Simulation summary

At the LAK level, a GeSnTe₂(010) slab (#8) (8.6 Å film) shows an electron affinity (EA) of 3.81 eV.
At the PBEsol level, a sheet of S₃SeSn₂ shows an electron affinity (EA) of 5.37 eV.
According to r2SCAN, a sheet of Bi₂GeTe₄ (#160) (2 layers) (remark: doubtful) has an electron affinity (EA) of 5.35 eV.
At the PBE level, an Al₄As₃Sb(010) slab (#8) (4.1 Å film) shows an electron affinity (EA) of 3.70 eV.
At the rev-vdW-DF2 level, a sheet of BrCrO shows an electron affinity (EA) of 4.85 eV.
At the PW91 level, a HInO₂(100) slab (#31) (5.0 Å film) shows an electron affinity (EA) of 4.50 eV.
According to PBEsol, the (11-20) surface of wurtzite BeO (P63mc) (10.8 Å film) has an electron affinity (EA) of 1.27 eV. As measured, BeO (P63mc) has an electron affinity of 1.5 eV.
At the HSE06@PBE level, a HgSeTe₂Zn₂(100) slab (#44) (8.6 Å film) shows an electron affinity (EA) of 3.75 eV.
According to PBEsol, the (11-20) surface of BeCdHgSe3 (P3m1) (4.1 Å film) has an electron affinity (EA) of 3.90 eV.
At the rVV10 level, a sheet of orthorhombic GeS (3 layers) shows an electron affinity (EA) of 3.61 eV. Measurements on GeS (Pnma) find an electron affinity of 4.11 eV (photoemission ionisation energy minus band gap).
At the SCAN level, a sheet of BiSbSe2Te (R3m) (1 layer) shows an electron affinity (EA) of 4.72 eV.
According to HSEsol, a sheet of CdI2-type Se₂Sn (1 layer) has an electron affinity (EA) of 5.17 eV. Measurements on Se2Sn (P-3m1) find an electron affinity of 5.18 eV (n-type).
According to LDA, an AgInTe₂(112̄0) slab (#160) (9.3 Å film) has an electron affinity (EA) of 4.70 eV.
At the HSE06 level, a sheet of S₂Se₂SiSn (#6) (2 layers) (remark: doubtful) shows an electron affinity (EA) of 5.25 eV.
At the r2SCAN level, an O₄TiV(100) slab (#65) (12.9 Å film) shows an electron affinity (EA) of 5.96 eV.
At the PBE+D2 level, a sheet of As₂S₃ (#2) (1 layer) shows an electron affinity (EA) of 3.46 eV.